Calculated properties

| crystal | symmetry | system | theory | result | measured |
|---|---|---|---|---|---|
| NaW₃Se₃ | P6₃/m | - | r2SCAN+rVV10 | formation energy -0.5 eV/atom | - |
| YNi₃P₃ | I4/mmm | - | r2SCAN | formation energy -0.9 eV/atom | - |
| KAsTeO6 | Imma | - | r2SCAN | formation energy -1.4 eV/atom | - |
| CsBaCa2SnSb | P4/nmm | - | r2SCAN+rVV10 | area-averaged γ of the equilibrium crystal shape (ECS) 0.37 J/m²; fractional area of the dominant set of symmetry-equivalent faces on the Wulff polyhedron 53 %; flatness of the equilibrium crystal habit 3.06; elongation of the equilibrium crystal shape 1; sphericity (Wulff construction) 0.76; formation energy of a 5 nm nanoparticle -0.777 eV/atom | - |
| SmRu2Si2 | I4/mmm | (001) surface, another cut | r2SCAN | surface energy per unit area 1.6 J/m² | - |
| La3Y2Al3O12 | Ia-3d | - | PBEsol | formation energy -3.4 eV/atom | - |
| Ca₃TeO₆ | R3 | - | r2SCAN | theoretical smallest direct gap 4.52 eV | - |
| Ga₂Ge₂O₇ | P2/m | - | HSE06 with spin-orbit coupling where it matters, at 300 K | density of states effective mass for electrons mde with the HSE06 hybrid functional 0.28 m_0 | - |
| Cs2MgTe2 | P-4m2 | - | HSE06 | theoretical smallest direct gap 2.07 eV; bandgap calculated with spin–orbit coupling (SOC) 1.77 eV | - |
| Li₈Sr(211) surface | I4/mmm | - | r2SCAN | work function Φ 2.9 eV | - |
| ScBS3 | R-3 | - | r2SCAN | V/N 20 A^3/atom | - |
| GaAs | Pnma | - | HSE06 | theoretical smallest direct gap 0.88 eV; bandgap calculated with spin–orbit coupling (SOC) 0.85 eV | GaAs (phase not stated): band gap = 1.42 eV (crystalline material); GaAs (zincblende, F-43m): band gap = 1.42 eV (297 K, earlier measurement quoted from literature) |
| HfZnSi | Pnma | - | r2SCAN | formation energy -0.5 eV/atom | - |
| TiAl | Pmma | - | r2SCAN | ΔE for the lowest-energy site swap of two unlike atoms 1.01 eV | - |
| alpha-LiGaO₂ | - | - | r2SCAN+rVV10 | theoretical density 5.18 g cm⁻³; energy relative to competing phases 18 meV per atom; cohesive energy Ec 4.82 eV/atom | LiGaO2 (orthorhombic, class 2mm, Pna21): density = 4.19 g/cm³ |
| TaNF₂ | P6̄m2 | - | r2SCAN+rVV10 | V/N 17 A^3/atom | - |
| GaGe2Si15Te2 | C2/m | - | r2SCAN+D4 | energy per unit area required to peel a layer from the bulk 15.3 meV Å⁻² | - |
| Cs₂ZnTiSe₄ | Fddd | elements: metals | r2SCAN+rVV10 | ΔE for the lowest-energy site swap of two unlike atoms 1.09 eV | - |
| Ni₁₀Pt₆SiTe₃₁ | P3m1 | - | r2SCAN | theoretical density 8.18 g cm⁻³; energy relative to competing phases 29 meV per atom; cohesive energy Ec 3.53 eV/atom; DOS(EF) 0.41 per eV per atom | - |
| ordered Hg₀.₈Cd₀.₂Se(100) surface | I4̄m2 | - | r2SCAN+rVV10 | surface energy per unit area 0.3 J/m² | - |
| Hf₃BO | Pnma | - | r2SCAN | net magnetization 0.0 μB/atom | - |
| Sn3O2I2 | Pnma | interstitial H | the study of a defect (r2SCAN+rVV10, against HSE06's band edges) | E_form (mid-gap Fermi level, growth conditions favoring the defect) 1.27 eV | - |
| FeReO₅ | Cc | - | r2SCAN+U+rVV10 | net magnetization 0.0 μB/atom | - |
| TiSn₂O₄ | Pbam | - | r2SCAN+rVV10 | theoretical smallest direct gap 1.07 eV | TiSn2O4 (P42/mbc): band gap = 1.5 eV (powder, surface photovoltage spectroscopy) |